compound; space group; case; method; remark; result; experimental value
HfTiNbN3; Imm2, no. 44; -; PET-MAD-S 1.6 (machine-learned potential); -; formation energy -1.69 eV/atom; -
Cd4SSeTe2; P2/m, no. 10; -; PET-MAD-S 1.6 (machine-learned potential); -; formation energy -0.52 eV/atom; -
normal spinel iron orthotitanate; -; -; DFT (LDA); -; volume 10.2 Å³/atom; volume = 11.14 Å³/atom (diffraction)
Ca2NbSnO6; I4/m, no. 87; under 2.5 GPa; DFT-r2SCAN; -; change in volume -1.602 %; -
ordered Sn0.25Si0.75; P-3m1, no. 164; with the lattice vectors of GeSi3; DFT-PBE; -; "mean distance to the nearest neighbour 2.339 Å; mean distance from the Sn site to its 4 nearest neighbours 2.472 Å"; -
PtCu2Al3; P4/mmm, no. 123; -; PET-OMat-S (machine-learned potential); -; formation energy -0.45 eV/atom; -
W2MoO9; Cmmm, no. 65; biaxially strained by -0.8% in the (001) plane; DFT-PBEsol; -; "lattice constant a 7.348 Å; lattice constant b 12.70 Å; lattice constant c 3.806 Å; density 5.684 g/cm³; mean distance to the nearest neighbour 1.893 Å; shortest distance from Mo to its first shell of neighbours 1.885 Å"; -
La2AuCuSe4; Pma2, no. 28; biaxially strained by -3.6% in the (001) plane; DFT-PBEsol; doubtful: the differences between the cells may be largely numerical noise or rounding; mean electron effective mass 0.41 m_e; -
Zr2CN; P4/mmm, no. 123; biaxially strained by +3% in the (100) plane; DFT-PBEsol; -; "density of states within about 0.2 eV of the Fermi level 0.266 states/eV per atom; mean Fermi velocity 7.733 10⁵ m/s; energy relative to the unstrained cell 35.45 meV/atom; mean in-plane stress, positive in tension 14.79 GPa"; -
InGaO3; R3c; -; SCAN; -; theoretical smallest direct gap 2.330 eV; InGaO3 (β-Ga2O3 type, C2/m): band gap = 3.3 eV (approximate)
CoPt2Ni; Pmmm, no. 47; biaxially strained by -1.5% in the (001) plane; DFT-PBEsol; -; "longest distance from Ni to its first shell of neighbours 2.700 Å; strain normal to the (001) plane 1.185 %"; -
HfTiV2O8; P2, no. 3; -; DFT-PBE; -; volume 12.0 Å³/atom; -
In2Ga2SSe3; P3m1, no. 156; biaxially strained by +2% in the (0001) plane; MACE-MPA-0+D3(BJ) (machine-learned potential); -; volume 27.5 Å³/atom; -
PtCuAl2; P4/mmm, no. 123; -; SevenNet-0 (machine-learned potential); without LO-TO splitting; highest zone-center phonon frequency 283 cm-1; -
In2GaAlAs3P; Cm, no. 8; -; PBE+D3; -; hole mass (harmonic mean over directions) 0.109 m_e; -
SnTiS2Se2; -; 2D sheet; DFT-PBE; -; "mean distance to the nearest neighbour 2.519 Å; height between the outermost atoms 3.017 Å; lattice constant a 3.583 Å; lattice constant b 6.512 Å; mean distance from the Ti site to its 6 nearest neighbours 2.535 Å"; -
MgZnSe2; P4/mmm; +6.75% shear strain between [110] and [001]; DFT-PBE; doubtful; density of states within about 0.2 eV of the Fermi level 0.138 states/eV per atom; -
Al3Ag; Pm-3m, no. 221; -; MACE-MPA-0 (machine-learned potential); -; bulk modulus 78 GPa; -
ordered Cd3Sb1.5As0.5; R-3m, no. 166; -; DFT-r2SCAN; -; volume 29.7 Å³/atom; -
NbWCAs; Pmma, no. 51; -; DFT-PBEsol; -; formation energy -0.09 eV/atom; -
WHf3Si4; Pmm2, no. 25; -; DFT-PBE; -; density of states within about 0.2 eV of the Fermi level 0.523 states/eV per atom; -
AsB3O6; C2; -; DFT-r2SCAN; -; theoretical smallest direct gap 5.479 eV; -
In2ScAlN4; Cm, no. 8; -; DFT-PBE; -; bulk modulus 140 GPa; -
MnZnO2; Cm; -; DFT-PBEsol; -; "lattice constant a 5.485 Å; lattice constant b 3.274 Å; lattice constant c 5.408 Å; density 5.210 g/cm³; mean distance to the nearest neighbour 1.974 Å; β of the conventional cell 90.66 °"; -
CoGa2O4 (cobalt gallate); Fd-3m, no. 227; -; DFT-r2SCAN; not the ground state; largest spin moment on one atom 2.459 μB; -
NaI (sodium iodide); Fm-3m, no. 225; -; DFT-PBEsol; without LO-TO splitting; highest zone-center phonon frequency 121 cm-1; NaI (Fm-3m): highest zone-centre phonon = 115 cm⁻¹ (film, far-infrared transmission)
PdNiGeSi; P4mm, no. 99; -; DFT-PBEsol; -; "elastic constant C33 301.7 GPa; elastic constant C44 77.73 GPa; Poisson's ratio (Hill average) 0.376"; -
Sn3GeO8; Cm; -; DFT-PBE; -; volume 13.6 Å³/atom; -
2H-tungsten ditelluride; -; biaxially strained by -4.5% in the (0001) plane; vdW-DF2; -; "energy relative to the unstrained cell 51.59 meV/atom; mean in-plane stress, positive in tension -6.645 GPa"; -
TiCr3O6; R3; -; PET-OMat-S (machine-learned potential); -; elastic constant C44 99.49 GPa; -
Y2TiCoO6; Fm-3m; -; DFT-PBEsol; -; "density 5.913 g/cm³; mean distance to the nearest neighbour 2.031 Å; lattice constant a 7.533 Å; mean distance from the Y site to its 12 nearest neighbours 2.663 Å"; -
hexagonal titanium diboride; -; under 4 GPa; DFT-PBEsol; -; theoretical band gap 0.00 eV; TiB2 (P6/mmm) at ambient pressure: band gap = 0 eV (a metal, no gap)